## strontium boride (space group Pm-3m, no. 221)
GGA-PBEsol results
crystallographic density Dx: 3.485 g/cm3
average nearest-neighbor distance: 1.887 Å
cell parameter a: 4.173 Å
avg. NN distance at the Sr site (24 neighbors): 3.069 Å
experiment: density 3.39 g/cm³, a = 4.195 Å

## AlB2-type niobium diboride (space group P6/mmm, no. 191)
GGA-PBEsol results
crystallographic density Dx: 6.972 g/cm3
average nearest-neighbor distance: 2.001 Å
cell parameter a: 3.096 Å
c-axis lattice parameter: 3.285 Å
avg. NN distance at the Nb site (12 neighbors): 2.428 Å
experiment: density 6.97 g/cm³ (hexagonal), a = 3.1, c = 3.3 Å (hexagonal)

## L12 Pt3Zn (space group Pm-3m, no. 221)
GGA-PBEsol results
crystallographic density Dx: 18.57 g/cm3
average nearest-neighbor distance: 2.740 Å
cell parameter a: 3.875 Å
avg. NN distance at the Zn site (12 neighbors): 2.740 Å
experiment: a = 3.89 Å (L1_2, stable below about 800 C)

## La1 O2 Rb1 (space group R-3m, no. 166)
GGA-PBEsol results
crystallographic density Dx: 5.517 g/cm3
average nearest-neighbor distance: 2.576 Å
cell parameter a: 3.711 Å
c-axis lattice parameter: 19.41 Å
avg. NN distance at the Rb site (6 neighbors): 2.971 Å
experiment: a = 3.739, c = 19.64 Å (diffraction)

## rock-salt RbH (space group Fm-3m)
GGA-PBEsol results
crystallographic density Dx: 2.760 g/cm3
average nearest-neighbor distance: 2.963 Å
cell parameter a: 5.926 Å
avg. NN distance at the Rb site (6 neighbors): 2.963 Å
experiment: density 2.59 g/cm³ (298 K), a = 6.04 Å (NaCl type (B1))

## rock salt potassium fluoride, (001)-plane biaxial strain: +1.5%
GGA-PBEsol results
crystallographic density Dx: 2.518 g/cm3
average nearest-neighbor distance: 2.639 Å
min. F–1NN distance: 2.639 Å
distance from fluorine to the furthest atom in its first coordination sphere: 2.695 Å
strain perpendicular to the (001) plane: -0.606 %
experiment: unstrained KF (cubic, Fm-3m): density 2.48 g/cm³ (298 K)

## Ag1 Ru2 Ti1 (space group I-4m2, no. 119)
GGA-PBEsol results
crystallographic density Dx: 10.30 g/cm3
average nearest-neighbor distance: 2.714 Å
cell parameter a: 3.839 Å
c-axis lattice parameter: 7.833 Å
avg. NN distance at the Ru site (12 neighbors): 2.733 Å

## LuAuSn (space group F-43m)
GGA-PBEsol results
crystallographic density Dx: 11.56 g/cm3
average nearest-neighbor distance: 2.840 Å
cell parameter a: 6.558 Å
avg. NN distance at the Lu site (4 neighbors): 2.840 Å
experiment: a = 6.563 Å (MgAgAs type, X-ray powder diffraction)

## Ge2 La1 Pd2 (space group I4/mmm, no. 139)
r²SCAN results
crystallographic density Dx: 8.481 g/cm3
average nearest-neighbor distance: 2.689 Å
cell parameter a: 4.384 Å
c-axis lattice parameter: 10.13 Å
avg. NN distance at the La site (16 neighbors): 3.347 Å
experiment: a = 4.338, c = 10.063 Å (CeAl2Ga2 type)

## AlB2-type TaB2 (space group P6/mmm)
GGA-PBEsol results
crystallographic density Dx: 12.39 g/cm3
average nearest-neighbor distance: 1.997 Å
cell parameter a: 3.089 Å
c-axis lattice parameter: 3.285 Å
avg. NN distance at the Ta site (12 neighbors): 2.425 Å
experiment: density 12.54 g/cm³ (hexagonal, theoretical density), a = 3.098, c = 3.227 Å

## CaTiO3 (space group R-3)
GGA-PBEsol results
crystallographic density Dx: 3.767 g/cm3
average nearest-neighbor distance: 1.960 Å
cell parameter a: 5.273 Å
c-axis lattice parameter: 14.93 Å
avg. NN distance at the Ca site (6 neighbors): 2.339 Å
experiment: CaTiO3 (Pnma): density 4 g/cm³

## A15 V3Ge (space group Pm-3n, no. 223)
GGA-PBEsol results
crystallographic density Dx: 7.190 g/cm3
average nearest-neighbor distance: 2.422 Å
cell parameter a: 4.705 Å
avg. NN distance at the Ge site (12 neighbors): 2.630 Å
experiment: a = 4.77 Å (A15)

## cubic gallium monophosphide, (001)-plane biaxial strain: -0.75%
GGA-PBEsol results
crystallographic density Dx: 4.201 g/cm3
average nearest-neighbor distance: 2.347 Å
min. Ga–1NN distance: 2.347 Å
distance from gallium to the furthest atom in its first coordination sphere: 2.347 Å
strain perpendicular to the (001) plane: 0.667 %
experiment: unstrained GaP (cubic -43m, F-43m): density 4130 kg/m³

## Ba1 Cd1 F4 (space group P4/mmm, no. 123)
GGA-PBEsol results
crystallographic density Dx: 5.648 g/cm3
average nearest-neighbor distance: 2.436 Å
average bond length from Cd to its 8 closest atoms: 2.405 Å
average bond length from Ba to its 8 closest atoms: 2.595 Å

## C1 Mo1 V1 (space group R3m, no. 160)
GGA-PBEsol results
crystallographic density Dx: 7.649 g/cm3
average nearest-neighbor distance: 2.036 Å
cell parameter a: 2.931 Å
c-axis lattice parameter: 13.91 Å
avg. NN distance at the V site (3 neighbors): 2.007 Å

## cubic rhenium(VI) oxide, uniaxial strain ε = -1.5% along [110]
GGA-PBEsol results
crystallographic density Dx: 7.426 g/cm3
average nearest-neighbor distance: 1.870 Å
min. O–1NN distance: 1.869 Å
distance from oxygen to the furthest atom in its first coordination sphere: 1.874 Å
mean lateral strain ε_lat: 0.528 %
experiment: unstrained ReO3 (D0_9, Pm-3m): density 7.38 g/cm³